Computed values

Compound; Space group; Theory; Average volume per atom [Å3/atom]; observed
LaY; R3m; PET-OMAD-S (machine-learned potential); 32.6; -
orthorhombic HfPtSi₂; Pmn2₁, no. 31; PET-OMAD-S (machine-learned potential); 15.2; -
rhombohedral In₄GaP₅; R3m, no. 160; r²SCAN+D3(BJ)-ATM; 24.4; -
orthorhombic Ta₂Nb₂MoWP₆; Amm2, no. 38; PBE; 15.6; -
rhombohedral LaIr₃; R-3m, no. 166; PBEsol; 18.1; -
monoclinic Pd₂Au₃; C2/m, no. 12; PBEsol; 16.2; -
orthorhombic Zr₃CN₂; Immm, no. 71; PBE; 12.5; -
HfTiC; R3m; vdW-DF-C09; 14.4; -
CsMgF3; Pm-3m; PET-MAD-S 1.6 (machine-learned potential); 14.7; -
monoclinic In₂Ga₃As₅; C2, no. 5; LDA; 24.5; -
Na3LiF4; Pm-3m; PBEsol; 11.5; -
tetragonal CoSe (cobalt(II) selenide); P4/nmm, no. 129; PBE+D3(BJ); 16.9; CoSe (P63/mmc): volume 15.12 Å³/atom (diffraction)
tetragonal MoO₃ (molybdenum(VI) oxide); P4/nmm, no. 129; PBE; 14.7; MoO3 (Pnma): volume 12.69 Å³/atom (diffraction)
monoclinic NiCu₄; C2/m, no. 12; MACE-MPA-0 (machine-learned potential); 11.8; -
HfTiS2Se2; P2/m; PBE+D3(BJ); 21.2; -
cubic AlIn₃N₄; Pm-3m, no. 221; MACE-MPA-0 (machine-learned potential); 12.0; -
rhombohedral AlInO₃; R3c, no. 161; PBE; 10.6; -
ZrHf2O6; C222; PBE; 25.3; -
hexagonal AgIn; P-6m2, no. 187; LDA; 19.3; -
rhombohedral Hg₂SeTe; R3m, no. 160; PET-MAD-S 1.6+D3(BJ) (machine-learned potential); 32.0; -
trigonal HfTeSe; P3m1, no. 156; PBE+D3(BJ); 26.5; -
orthorhombic Mg₃Cd₂Zn₃S₈; Cmm2, no. 35; PBEsol; 21.8; -
IrSn2; Fm-3m; PBEsol; 21.3; volume 21.22 Å³/atom (diffraction)
monoclinic AgAu₃Hg₄Te₄I₄; Pm, no. 6; PET-OMAD-S (machine-learned potential); 32.9; -